DFT results

Within M06-SX, orthorhombic ordered AlP0.8Sb0.2 (space group Imm2) is found to have a computed minimum direct band gap of 1.180 eV.
hexagonal ordered W0.75Mo0.25Se2 (space group P-6m2) (under biaxial strain of -1.2% in the (0001) plane) was studied in GFN1-xTB (tight binding) (remark: doubtful: it relaxed to a cell whose proportions differ from the given one's by over 8%), where its computed minimum direct band gap equals 1.432 eV.
monoclinic Ba2MgAl2As4 (space group C2/m) was studied in r2SCAN+D3(BJ)-ATM, where its computed minimum direct band gap equals 0.883 eV.
Within HSE06 hybrid DFT, tetragonal BiSeO (space group I4/mmm) (-1% [001] uniaxial strain) is found to have a computed minimum direct band gap of 1.325 eV.
Within HSE06 hybrid DFT, trigonal ordered Mg0.5Zn0.5S (space group P3m1) is found to have a computed minimum direct band gap of 3.551 eV.
Within HSE12, rhombohedral LuZnPO (space group R-3m) is found to have a computed minimum direct band gap of 2.078 eV.
Within r2SCAN meta-GGA, tetragonal LiCd2GaS4 (space group I-42m) (ε_biax = +3% in the (001) plane, all other strains zero) is found to have a computed minimum direct band gap of 2.336 eV.
Sc6S2Se2Te5 (space group C2/m) was studied in HSE06+D3(BJ), where its computed minimum direct band gap equals 1.377 eV.
Within r2SCAN-L, tetragonal K2SeI4 (space group I4/mmm) ([001]–[110] shear strain: +2.25%) is found to have a computed minimum direct band gap of 1.548 eV.
CsCl-type CsI (space group Pm-3m) (under 0.5 GPa pressure) was studied in HLE17, where its computed minimum direct band gap equals 5.359 eV. In experiments on CsI (Pm-3m) at ambient pressure, the band gap is 6.2 eV.
orthorhombic HfSnO4 (space group Pmmm) was studied in HSE06 hybrid DFT, where its computed minimum direct band gap equals 3.797 eV.
trigonal ordered Mg0.25Hg0.25Zn0.5Te (space group P3m1) was studied in ωB97X, where its computed minimum direct band gap equals 5.393 eV.
orthorhombic ordered Al0.5Ga0.5N (space group Pmc21) was studied in LC-ωPBE, where its computed minimum direct band gap equals 9.839 eV.
Within HISS, tetragonal GeS2 (space group I41/amd) is found to have a computed minimum direct band gap of 2.507 eV.
trigonal TiSnS4 (space group P-3m1) (under biaxial strain of +2.25% in the (0001) plane) was studied in SOGGA11-X, where its computed minimum direct band gap equals 2.992 eV.
Within AM05, beta-Lu2Si2O7 is found to have a computed minimum direct band gap of 4.802 eV. In experiments on it, the optical gap is 7.15 eV (10 K, exciton peak in synchrotron VUV luminescence excitation).
Within DFT-LDA, rhombohedral LaScO3 (space group R3c) is found to have a computed minimum direct band gap of 4.007 eV. In the lab, LaScO3 (Pnma) shows a band gap of 6.0 eV (onset of optical conductivity).
rhombohedral LiPbNO (space group R3m) was studied in B1WC, where its computed minimum direct band gap equals 0.757 eV.
Within r2SCAN meta-GGA, orthorhombic Mg2SiO4 (space group Fddd) is found to have a computed minimum direct band gap of 5.154 eV. In the lab, Mg2SiO4 (forsterite, Pnma) shows a band gap of 8.7 eV (300 K, normal-incidence specular reflectance).
trigonal ordered Sn0.6Ge0.4S2 (space group P-3m1) (under biaxial strain of -1.6% in the (0001) plane) was studied in DSH, where its computed minimum direct band gap equals 2.181 eV.
monoclinic Rb2AuCuSe2 (space group C2/m) (+1% [001] uniaxial strain) was studied in r2SCAN+D3(BJ)-ATM+SOC, where its computed minimum direct band gap equals 1.628 eV.
Within GLLB-SC, trigonal ordered In0.5Al0.5P0.25As0.75 (space group P3m1) (under biaxial strain of -2.4% in the (10-10) plane) is found to have a computed minimum direct band gap of 1.625 eV.
chalcopyrite CdSnAs2 (space group I-42d) (-1.5% biaxial strain in the (100) plane, other dimensions held) was studied in HSE06 hybrid DFT, where its computed minimum direct band gap equals 0.404 eV, its strain energy equals 5.937 meV per atom and its direction-averaged in-plane stress σ_ip (positive for tension) equals -2.147 GPa. When unstrained CdSnAs2 (chalcopyrite, I-42d) is measured, the band gap is 0.26 eV.
cubic RbYRuH6 (space group F-43m) was studied in HSE06 hybrid DFT, where its computed minimum direct band gap equals 3.546 eV.